Within DFT-HSE06, RuAsP in #31 (-2.25% uniaxial strain along [001]) is found to have a calculated band gap Eg of 0.95 eV. Measurements on unstrained RuAsP (phase not stated) find an optical gap of 0.8 eV (298 K, approximate, sintered powder, diffuse reflectance). Within GW (G₀W₀@PBE), GaCuCl4 in #65 (at 6 GPa) is found to have a calculated band gap Eg of 1.19 eV. Within DFT-PBEsol, Cr3TaCN3 in P3m1 (+1.6% uniaxial strain along [0001], other dimensions held) is found to have a calculated band gap Eg of 0.00 eV. Ga2CS in #156 (+3% biaxial strain in the (0001) plane) was studied in HSE06@PBE, where its calculated band gap Eg equals 1.64 eV. Within revTPSS, ordered Hf0.5Zr0.5O2 in #88 is found to have a calculated band gap Eg of 4.39 eV. Within HSE06@PBE, ordered Cd0.5Zn0.5Te in #160 is found to have a calculated band gap Eg of 1.52 eV. Within PBEsol+D3(BJ), ordered InTe0.25Se0.5S0.25 in #156 is found to have a calculated band gap Eg of 0.18 eV. TiSi2O6 in #5 was studied in HSE03, where its calculated band gap Eg equals 5.79 eV. Within LAK, MoTi7N8 in P2/m is found to have a calculated band gap Eg of 0.00 eV. An ultrathin sheet of ordered MoS0.5Se1.5 was studied in DFT-PBEsol, where its calculated band gap Eg equals 1.58 eV. LiAg7O4 in C2/m (-1.5% biaxial strain in the (100) plane) was studied in PBE0@PBE, where its calculated band gap Eg equals 2.18 eV. Ga2CaSb2 in #166 was studied in DFT (LDA), where its calculated band gap Eg equals 0.00 eV. Within HSE06@PBE, a sheet of GaAsP2 is found to have a calculated band gap Eg of 1.09 eV. Zr2LaNaO6 in #44 was studied in HSE06@PBE, where its calculated band gap Eg equals 5.69 eV. Within HSEsol, MnLa2SiO6 in #2 (remark: not the ground state) is found to have a calculated band gap Eg of 3.64 eV. In2Na2S3 in #12 was studied in PBE0@PBE, where its calculated band gap Eg equals 2.78 eV. Within GW (G₀W₀@PBE), α-cristobalite SiO2 is found to have a calculated band gap Eg of 8.71 eV. In experiments on SiO2 (hexagonal, P3121), the band gap is 8.9 eV (direct). Si2GeN4 in #11 was studied in revPBE, where its calculated band gap Eg equals 3.56 eV. CdCl2 in #166 (+4.5% biaxial strain in the (0001) plane, other dimensions held) was studied in HSE06@PBE, where its calculated band gap Eg equals 4.45 eV. In experiments on unstrained CdCl2 (R-3m), the band gap is 6.4 eV (single crystal, near-normal-incidence reflectance). Within HSE06@PBE, ordered Mg0.5Zn0.5O in #156 (+2% biaxial strain in the (10-10) plane, other dimensions held) is found to have a calculated band gap Eg of 3.28 eV. In experiments on Mg0.5Zn0.5O (alloy, P63mc), the band gap is 4.5 eV (film). Li3AsO4 in Pmn21 (+2.4% uniaxial strain along [001]) was studied in HSE06@PBE, where its calculated band gap Eg equals 6.11 eV. Within HSE06@PBE, ZnAg2GeS4 in #82 (+0.75% biaxial strain in the (001) plane) is found to have a calculated band gap Eg of 2.07 eV. Measurements on unstrained ZnAg2GeS4 (tetragonal, I-42m) find a band gap of 2.5 eV. Within PBE+D3, Sn2Li2C3 in #160 is found to have a calculated band gap Eg of 0.00 eV. Within DFT-PBEsol, ordered ZrGe0.5Si0.5O4 in #47 is found to have a calculated band gap Eg of 1.37 eV.